[PBE+D3] Rb2Se3 (Cmc2_1) (remark: doubtful: it includes the strain energy of another functional's geometry): E_f = -1.0 eV atom⁻¹
[HSE06@PBE] Ga5As4Sb (Cm), (010) surface, 8.2 Å film: ionization potential (IP) = 5.2 eV
[SevenNet-l3i5 (machine-learned potential)] HgTe (F-43m): V/N = 37 Å³/atom [lab value: volume 33.70 Å³/atom (diffraction)]
[PBE] antifluorite Ir2P (111), 12.9 Å thin film: mean nearest-neighbour distance = 2.400 Å, vertical distance between the film's topmost and bottommost nuclei = 11.07 Å, shortest interatomic contact = 2.385 Å
[LDA] ordered GeS0.5Se0.5 (Pmc2_1), ultrathin sheet, number of layers: 2 (remark: doubtful): conduction band minimum below the vacuum level = 3.8 eV
[PBE+D3(BJ)] SeS (P2), Sb substituting for S (next to 1 S and 1 Se), 8.33% Sb: lattice constant a = 4.877 Å, unit-cell parameter b = 4.056 Å, unit-cell edge length c = 7.220 Å, mean distance between the dopant and its 2 nearest neighbours = 2.621 Å, ΔV_atom/V_atom = -1.402 %
[SevenNet-l3i5 (machine-learned potential)] Ir2Ca2S5O (Amm2): V/N = 18 Å³/atom
[PBE] NbVS4 (010) (Cmmm), 8.3 Å thin film: electronic density of states near the Fermi level (within about 0.2 eV) = 0.677 states/eV per atom